Computed values

Formula & Space group & System & Theory & Remark & Result & lab value \\
\hline
scandium aluminum telluride (ScAlTe3) & Imm2 & (1,1) superlattice & PBEsol & - & average volume per atom 36.7 Å³ per atom & - \\
Ga4Pd2La2SiGe & Pmn21 & (2,2) superlattice & SevenNet-0 (machine-learned potential) & doubtful: the cells may differ in a second way, such as a distortion that only some of them made, so their differences needn't come from the stated change & average volume per atom 20.0 Å³ per atom & - \\
TaIrRhZn intermetallic & I-4m2 & - & LDA & doubtful: it includes the strain energy of another functional's geometry & E_f -0.59 eV per atom & - \\
Cu2CdGeS4 & I-42m & - & PBEsol+U & - & theoretical E_gap 0.87 eV & Cu2CdGeS4 (orthorhombic wurtzite-like, Pmn21): band gap = 2.05 eV (quoted from earlier experiment) \\
Rh2AlIn & R-3m & 4 + 4 superlattice & r2SCAN & - & E_f -0.79 eV per atom & - \\
titanium antimonide (Ti3Sb) & Cmcm & - & PET-OMat-S (machine-learned potential) & - & E_f -0.36 eV per atom & - \\
3R-MoS2 & R3m & - & rVV10 & - & E_f -0.97 eV per atom & MoS2 (molybdenite, C7, P63/mmc): formation enthalpy = -276.1 kJ/mol, or -0.9539 eV/atom (298.15 K) \\
MnSeTe & - & atomically thin sheet & rVV10 & doubtful & E_vac − E_F 4.60 eV & - \\
Sc2AsSb & R-3m & - & r2SCAN+rVV10 & doubtful: it includes the strain energy of another functional's geometry & E_f -1.36 eV per atom & - \\
Sc2SeSF2 & P21/m & 4 + 4 superlattice & HISS+SOC & - & harmonic mean of the directional hole effective masses 0.529 m_e & - \\
TiHfI5Br & Cm & (1,1) superlattice & rev-vdW-DF2+SOC & - & density of states within about 0.4 eV of the Fermi energy 0.492 states/eV per atom; magnitude of the largest atomic orbital magnetic moment 0.042 μB & - \\
La2FeRuAl6 & P4/mmm & 2 + 2 superlattice & MACE-MPA-0 (machine-learned potential) & - & E_f -0.46 eV per atom & - \\
Rh2HfAsP & P3m1 & (1,1) superlattice & PET-OMat-S (machine-learned potential) & - & θ_D^el 302.1 K & - \\
CuPdTe2Se2 & P2 & (4,4) superlattice & HSE06 & - & density of states within about 0.4 eV of the Fermi energy 0.347 states/eV per atom & - \\
Hf3Ti3Au2 intermetallic & Pmmm & (1,1) superlattice & MGGAC & - & density of states within about 0.4 eV of the Fermi energy 0.861 states/eV per atom & - \\
Cu2AuNiPt2Fe2 & P-4m2 & (2,2) superlattice & PBEsol & - & average volume per atom 13.0 Å³ per atom & - \\
La4Au3Ga intermetallic & Pmm2 & - & r2SCAN & - & E_f -0.82 eV per atom & - \\
Pd3Al intermetallic & Pm-3m & - & r2SCAN & - & E_f -0.61 eV per atom & - \\
Zr4IrCu intermetallic & P4/mmm & - & HISS & - & density of states within about 0.4 eV of the Fermi energy 0.476 states/eV per atom & - \\
Ba4Mg3Cd intermetallic & Im-3m & - & r2SCAN & - & average volume per atom 40.9 Å³ per atom & - \\
gallium selenide (GaSe) & - & atomically thin sheet & LDA & - & E_f -0.52 eV per atom & - \\
Cd5ZnSe2Te4 & P3m1 & - & PBEsol & - & average electron effective mass 0.05 m_e & - \\
CrFeCoRu & Pmm2 & 2 + 2 superlattice & PBEsol & doubtful & magnetic moment per atom 0.04 μB per atom & - \\
ZrTiMo2Mg2C2 & P3m1 & 2 + 2 superlattice & PBEsol & - & average volume per atom 15.3 Å³ per atom & - \\